Within hybrid DFT (HSE06), tetragonal Pu4O4ICl3 [I4mm] (remark: doubtful) is found to have a computed band gap of 1.60 eV.

triclinic InHgTlBr3Cl3 [P1] was studied in DFT (LDA), where its computed band gap equals 2.40 eV.

Within optB86b-vdW, tetragonal V-Ru-Ni compound VRu2Ni [P4/mmm] is found to have a computed band gap of 0.00 eV.

Within GW (G0W0 from r²SCAN), the α-MgLiN(110) surface [F-43m] (d_slab = 8.8 Å) is found to have a computed band gap of 2.88 eV. As measured, bulk MgLiN (alloy, Fm-3m) has a band gap of 3.2 eV (photoacoustic spectroscopy).

monoclinic VMo2Se5Te [Cm] was studied in DFT (LDA), where its computed band gap equals 0.00 eV.

Within hybrid DFT (HSE06), the Pd(311) surface (d_slab = 3.5 Å) is found to have a computed band gap of 0.00 eV. Measurements on bulk Pd (Fm-3m) find a band gap of 0 eV (a metal, no gap).

tetragonal Mo-Cu compound MoCu5 [P4/mmm] was studied in DFT-PBEsol, where its computed band gap equals 0.00 eV.

Within hybrid DFT (HSE06), HfZr2CN2 [I4/mmm] is found to have a computed band gap of 0.00 eV.

monoclinic ZrSi2C3 [Cm] was studied in HSEsol, where its computed band gap equals 1.05 eV.

Within mBEEF, the rhombohedral hafnium aluminum nitride Hf6AlN(11-20) surface [R-3] (d_slab = 12.4 Å) is found to have a computed band gap of 0.00 eV.

Within DFT (r2SCAN), monoclinic Pb2Sn2SeTe3 [Cm] is found to have a computed band gap of 0.36 eV.

Within hybrid DFT (HSE06), a thin (10-10)-oriented layer of Ca-Mg-Au compound CaMgAu2 (approximately 9 Å thick, indexed in the ordered unit cell, with Zn on the outermost Au sites) is found to have a computed band gap of 0.00 eV.

the monoclinic YSbS3(010) surface [P2_1/m] (d_slab = 10.1 Å) was studied in DFT (r2SCAN), where its computed band gap equals 1.72 eV.

Within hybrid DFT (HSE06), the (010) surface of SrHOI [Pnma] (10.5 Å film) is found to have a computed band gap of 4.34 eV.

A (110) film of Zr3Fe2Rh (about 9 Å thick ({110} on the underlying cubic axes), with Ru for the outermost Fe) was studied in hybrid DFT (HSE06), where its computed band gap equals 0.00 eV.

A sheet of ZnPSeS2 [C2/m] (2 layers) was studied in GW (G0W0 from r²SCAN), where its computed band gap equals 3.57 eV.

tetragonal MgHgGePbP4 [I-4] was studied in hybrid DFT (HSE06), where its computed band gap equals 0.91 eV.

monoclinic ScLaI2Br2 [Pm] was studied in HSE06+D3(BJ) (remark: doubtful), where its computed band gap equals 0.21 eV.

Zn5S2SeTe2 [I-4m2] was studied in HISS, where its computed band gap equals 2.31 eV.

Within DFT (r2SCAN), triclinic Bi2Pb2AsPO10 [P1] is found to have a computed band gap of 3.66 eV.

Within HSE06+D3(BJ), monoclinic Ta3TeSe5 [Cm] is found to have a computed band gap of 0.00 eV.

Within hybrid DFT (HSE06), Li6Sn2SiF18 [P3] is found to have a computed band gap of 8.21 eV.

the hexagonal Mg-Y-Al compound MgYAl(10-10) surface [P-62m] (d_slab = 6.3 Å) was studied in hybrid DFT (HSE06), where its computed band gap equals 0.00 eV.

The (101) surface of Sc5Pt4Sn [P4/mmm] (12.8 Å film) was studied in DFT (r2SCAN), where its computed band gap equals 0.00 eV.